With DFT (r2SCAN), we obtain for cubic BaTiPb₂O₆ (F4̄3m) an electron band mass of 0.36 m₀.
Calculations on cubic Re₃Ir (Pm3̄m) ((001) plane strained biaxially by +1%) with hybrid DFT (HSE06) yield a density of states N(E) averaged over approximately E_F ± 0.2 eV of 0.506 states/eV per atom, an average band velocity magnitude at E_F of 7.668 10⁵ m/s, an elastic strain energy of 3.800 meV atom⁻¹ and a mean in-plane stress σ_∥ (positive = tensile) of 5.079 GPa.
With MACE-MPA-0 (machine-learned potential), we obtain for rhombohedral MgNi₄Sb₂ (R3̄m) (remark: doubtful: it relaxed to a cell whose proportions differ from the given one's by over 8%) a volume per atom of 15.9 A^3/atom.
Calculations on triclinic IrPd₂Ge₄ (P1̄) (uniaxial ε_[001] = +2%, ε_⊥ = 0) with DFT (PBEsol) (remark: doubtful: it relaxed to a cell whose proportions differ from the given one's by over 8%) yield a density of states N(E) averaged over approximately E_F ± 0.2 eV of 0.307 states/eV per atom, an elastic strain energy of 5.176 meV atom⁻¹ and a uniaxial stress (+ tensile, − compressive) of 5.170 GPa.
Calculations on tetragonal Pt₅InGe (P4/mmm) ((001)-plane biaxial strain: +1.5%, cell clamped out of plane) with r2SCAN-L yield a density of states N(E) averaged over approximately E_F ± 0.2 eV of 0.490 states/eV per atom.
Calculations on monoclinic Y₆As₂SbBi₃ (C2/m) (uniaxial [100] strain of -3%) with DFT (r2SCAN) yield a computed band gap E_g of 0.00 eV.
With DFT (r2SCAN), we obtain for rhombohedral BaAl₂TiO₆ (R3̄) (R3̄ site ordering, fraction of unlike pairs = 33%) an energy relative to the R3̄ ordering with 67% unlike pairs of 64.25 meV atom⁻¹.
With hybrid DFT (HSE06), we obtain for trigonal TiIrCuAl₅ (P3m1) a computed band gap E_g of 0.00 eV.
Calculations on orthorhombic IrMoO₅ (Amm2) (8 GPa) with DFT (r2SCAN) yield a lattice parameter along the a axis of 3.728 Å, a unit-cell edge length b of 3.874 Å, a c-axis lattice parameter of 12.22 Å, a crystal density of 6.927 g/cc, a mean NN distance of 1.866 Å and a distance from oxygen to the closest atom in its first coordination shell of 1.757 Å.
With DFT (r2SCAN), we obtain for monoclinic MgGaSiN₃ (Cc) an avg. NN distance at the Mg site (4 neighbors) of 2.095 Å.
With rev-vdW-DF2, we obtain for Ge4SSe3 (Pm) (-2% uniaxial strain along [010]) a computed minimum direct band gap of 0.872 eV.
Calculations on Pd3Cu2 (R-3m) with EAM (force field) yield an elastic constant C44 of 36.56 GPa, a Poisson's ratio (Voigt–Reuss–Hill average) of 0.383, a longitudinal sound velocity v_l (polycrystalline) of 4.558 km/s, a v_t (polycrystal) of 1.982 km/s and a θ_D^el of 277.7 K.
With HSE06+D3(BJ), we obtain for triclinic H₃CdSBr₃ (P1) (constrained to the H₃CdSI₃ lattice) a computed band gap E_g of 3.88 eV.
Calculations on MgV2B6 (P6/mmm) with vdW-DF-cx yield a density of states N(E) averaged over approximately E_F ± 0.2 eV of 0.258 states/eV per atom.
With vdW-DF2, we obtain for trigonal WMo₂VSe₈ (P3m1) a magnetic moment per atom of 0.08 μB per atom.
Calculations on rhombohedral AgGaS₂ (R3̄m) (under +2.25% shear between [112̄0] and [11̄00]) with HISS yield a computed minimum direct band gap of 2.766 eV and a m_h* (harmonic average over directions) of 0.545 m₀. Measurements on unstrained AgGaS2 (I-42d) find a band gap of 2.64 eV (optical absorption edge).
With PET-OMat-S+D3(BJ) (machine-learned potential), we obtain for monoclinic C₂H₆Zn (P2₁/c) (2 GPa) a volume per atom of 8.3 A^3/atom.
Calculations on rhombohedral SrB₂PbO₆ (R3̄) ((0001) plane strained biaxially by +3%) with hybrid DFT (HSE06) yield a computed band gap E_g of 3.53 eV.
Calculations on trigonal TaTi₂S₄Se₂ (P3m1) with SevenNet-l3i5 (machine-learned potential) (remark: doubtful: it includes the strain energy of another functional's geometry) yield an E_f of -1.02 eV per atom.
Calculations on ZnAc2O4 (I4/mmm) with SevenNet-0 (machine-learned potential) (remark: without LO-TO splitting) yield a highest Γ-point phonon frequency of 543 cm⁻¹.
With rVV10, we obtain for monoclinic C₁₄H₈N₂ (P2₁) (3 GPa) (remark: doubtful: two programs disagree under rVV10) a m_h* (harmonic average over directions) of 1.820 m₀.
With r2SCAN+D3(BJ), we obtain for triclinic C₄H₅N₃O₂ (P1) a m_h* (harmonic average over directions) of 1.595 m₀.
Calculations on Ta4W (I4/m) with DFT-LDA yield a volume per atom of 16.9 A^3/atom.
With HSE06+D3(BJ), we obtain for trigonal VSn₂Pt₂S₁₀ (P3̄m1) a highest spin moment of any atom of 1.181 μ_B.